Computed values

[HSE06] Y3Ni2AuIn3 (P31m), O_i[0] defect, cell size N_atoms = 27: near-Fermi-level density of states (DOS, window half-width ≈ 0.4 eV) = 0.437 states/eV per atom
[PET-OMat-S (machine-learned potential)] Ti3C2Si MAX phase, Na_Si defect, 1-in-8 replacement: energy of substitution = 2.6 eV
[HSE06] PbBiO2Cl (Cmcm): theoretical minimum direct energy gap = 3.173 eV; vs expt.: optical gap 2.45 eV (at an unstated temperature, by diffuse reflectance, on a powder)
[HSE06+D3(BJ)] Mg2CdSn3O6 (Cm), V_O[0] defect (site 3 of 3), cell size N_atoms = 48: theoretical largest gap near E_F = 1.610 eV, theoretical highest occupied to lowest unoccupied eigenvalue gap = 1.610 eV
[HSE12] L12 Pt3In (Pm-3m): near-Fermi-level density of states (DOS, window half-width ≈ 0.4 eV) = 0.534 states/eV per atom
[BLYP] NiP2 (Pnnm), Pt_Ni defect, 1-in-8 replacement (remark: doubtful: it includes the strain energy of another functional's geometry): energy of substitution = -0.6 eV
[r²SCAN] PdS (P63/mmc), (11-20) surface, 9.0 Å film: near-Fermi-level density of states (DOS, window half-width ≈ 0.2 eV) = 0.532 states/eV per atom
[HSE12] BaV3O8 (P21/m), Pd_V defect (site 3 of 3), 1-in-12 replacement (remark: doubtful): theoretical largest gap near E_F = 1.951 eV
[r²SCAN+D3(BJ)] AgNCO (P21/m), Sb substituting for O, 1 in 8: net spin magnetization integrated over the cell = 1 μ_B
[r²SCAN] In2Se (Cmcm), (001) surface, 9.0 Å film: surface formation energy = 0.3 J/m²
[r²SCAN] CoNi5 (P2/m): magnetization M = 0.9 μB/atom
[BEEF-vdW] Mg4SnSb (P4/mmm) (remark: doubtful: it includes the strain energy of another functional's geometry): E_f = -0.1 eV atom⁻¹
[r²SCAN] Th3P4-type Th3As4: onset of the high-absorption region (α ≥ 10/μm) = 1.165 eV, spectral reflectance at 589 nm = 42.69 %, n at 193 nm = 1.833, optical extinction coefficient at a wavelength of 193 nm = 2.661
[WC] Ni2In3 (P-3m1), Y substituting for In (6-fold site), 16.7% Y: near-Fermi-level density of states (DOS, window half-width ≈ 0.4 eV) = 0.413 states/eV per atom
[optPBE-vdW] Y6RhZn5 (Cmmm) (remark: doubtful: it includes the strain energy of another functional's geometry): E_f = -0.5 eV atom⁻¹
[HSEsol] Co5Pt2 (C2/m): magnetization M = 1.5 μB/atom